DFT results

cubic Cu4OS (space group P-43m), +2% axial strain in the [111] direction / DFT-PBE (remark: doubtful) / uniaxial stress, positive in tension: -0.177 GPa
4H-carborundum, biaxial ε∥ = -0.5%, (10-10) plane / DFT-PBEsol / volume: 10 Å³/atom; vs observed: unstrained SiC (R3m): volume = 10.33 Å³/atom (diffraction)
orthorhombic ScBN2 (space group Pmmn) / rev-vdW-DF2 / volume: 10 Å³/atom
hcp scandium (space group P6_3/mmc) / SCAN / density of states within about 0.2 eV of the Fermi level: 1.929 states/eV per atom / mean Fermi velocity: 2.356 10⁵ m/s
rhombohedral AlGaMgO4 (space group R3m) / DFT (LDA) / energy of formation: -2.6 eV/atom
monoclinic In2V2O3S3 (space group C2), biaxial ε∥ = -0.8%, (001) plane / DFT-PBE / lattice constant a: 10.74 Å / lattice constant b: 5.714 Å / lattice constant c: 6.290 Å / density: 4.676 g/cm³ / mean distance to the nearest neighbour: 2.143 Å / shortest distance from O to its first shell of neighbours: 1.884 Å
W2MoO9 (space group Cmmm) / HSE06@PBE / calculated smallest direct gap: 2.611 eV
rhombohedral LuSnPBr (space group R3m), -1.5% axial strain in the [0001] direction / rVV10 / lattice constant a: 3.886 Å / lattice constant c: 25.50 Å / density: 6.044 g/cm³ / mean distance to the nearest neighbour: 2.808 Å / shortest distance from Br to its first shell of neighbours: 2.923 Å / longest distance from Br to its first shell of neighbours: 2.923 Å
tetragonal Ag2GaAlS4 (space group I-4), biaxial ε∥ = +2.4%, (001) plane / DFT-PBEsol / calculated band gap: 1.4 eV
monoclinic MgCuF3 (space group P2/m) / PET-MAD-S 1.6 (machine-learned potential) / volume: 12 Å³/atom
tetragonal HfTi2N3 (space group I4/mmm) / PET-MAD-S 1.6 (machine-learned potential) / elastic constant C44: 111.2 GPa / Poisson's ratio (Hill average): 0.245 / longitudinal speed of sound in a polycrystal: 7.183 km/s / transverse speed of sound in a polycrystal: 4.173 km/s / elastic Debye temperature: 631.9 K
tetragonal Ge2ZrTiO6 (space group I4mm) / DFT (LDA) / calculated band gap: 1.5 eV
orthorhombic lead tin tetrafluoride (space group C222_1), biaxial ε∥ = +2%, (010) plane / HSE06@PBE / calculated band gap: 4.2 eV; vs observed: unstrained PbSnF4 (fluorite, Fm-3m): band gap = 3.5 eV (quenched to room temperature)
tetragonal Sr2ZrSnO6 (space group I4/m), biaxial ε∥ = -2.4%, (100) plane / HSE06@PBE / calculated band gap: 6.3 eV
monoclinic Zn3InFeO6 (space group Cm) / DFT (r2SCAN) / net moment: 0.0 μB/atom
orthorhombic MoReS3Se (space group Pmm2), shear strain of +3.6% between the [001] and [100] directions / PBE+D3(BJ) / mean distance to the nearest neighbour: 2.407 Å / shortest distance from Se to its first shell of neighbours: 2.516 Å / longest distance from Se to its first shell of neighbours: 2.548 Å
hexagonal MnZn3 (space group P-6m2) / DFT-PBE (remark: not the ground state) / density: 7.494 g/cm³ / mean distance to the nearest neighbour: 2.645 Å / lattice constant a: 2.704 Å / lattice constant c: 8.786 Å / shortest distance from Zn to another atom: 2.626 Å
trigonal Au3Pd3In2Sn (space group P3m1) / SevenNet-0 (machine-learned potential) / energy of formation: -0.2 eV/atom
trigonal Ga2AlAs3 (space group P3m1), using the Ga2AlP3 cell parameters / DFT-PBEsol / mean distance to the nearest neighbour: 2.358 Å / mean distance from the As site to its 4 nearest neighbours: 2.360 Å
rhombohedral LaFeO3 (space group R-3c), -4.5% biaxial strain in the (0001) plane / DFT-PBE (remark: doubtful) / calculated band gap: 0.3 eV
tetragonal AgCuAu2 (space group P4/mmm), using the AgCuZn2 cell parameters / DFT (LDA) / density of states within about 0.2 eV of the Fermi level: 0.271 states/eV per atom / mean Fermi velocity: 11.84 10⁵ m/s
Sn2C (space group P-3m1) / PET-OMAD-S (machine-learned potential) / volume: 22 Å³/atom
W2MoReS8 (space group Pmm2) / DFT (r2SCAN) / density of states within about 0.4 eV of the Fermi level: 0.220 states/eV per atom
fluorite-type PtAl2 (space group Fm-3m) / PET-MAD-S 1.6 (machine-learned potential) / shear modulus (Hill average): 33.26 GPa / Young's modulus (Hill average): 91.74 GPa / elastic constant C11: 170.0 GPa / elastic constant C12: 104.6 GPa / elastic constant C44: 33.64 GPa
rhombohedral Hf2ZrGeO8 (space group R3m) / BLYP / hole mass (harmonic mean over directions): 1.118 m_e
rhombohedral WSeTe (space group R3m) / SevenNet-0+D3(BJ) (machine-learned potential) / energy of formation: -0.4 eV/atom
hexagonal mercury(II) sulfide (space group P6_3mc), biaxial ε∥ = +0.75%, (0001) plane / Stillinger-Weber (force field) / energy relative to the unstrained cell: 0.974 meV/atom / mean in-plane stress, positive in tension: 0.825 GPa
rhombohedral ordered Sn0.125Ge0.125Si0.75 (space group R3m), biaxial ε∥ = +2.4%, (0001) plane / DFT (LDA) (remark: doubtful: the gap is so narrow that the bands may be crossed or inverted) / calculated band gap: 0.1 eV
rhombohedral PtAu (space group R-3m), biaxial ε∥ = +0.8%, (0001) plane / DFT-PBEsol / volume: 16 Å³/atom
tetragonal ordered AlP0.8As0.2 (space group I-4) / PET-OMat-S (machine-learned potential) / energy of formation: -0.6 eV/atom
trigonal GaAl2As2Sb (space group P3m1) / DFT (r2SCAN) / transverse speed of sound in a polycrystal: 3.016 km/s / elastic Debye temperature: 340.9 K
RbCd2AsS (space group I-4m2) / DFT-PBE / volume: 33 Å³/atom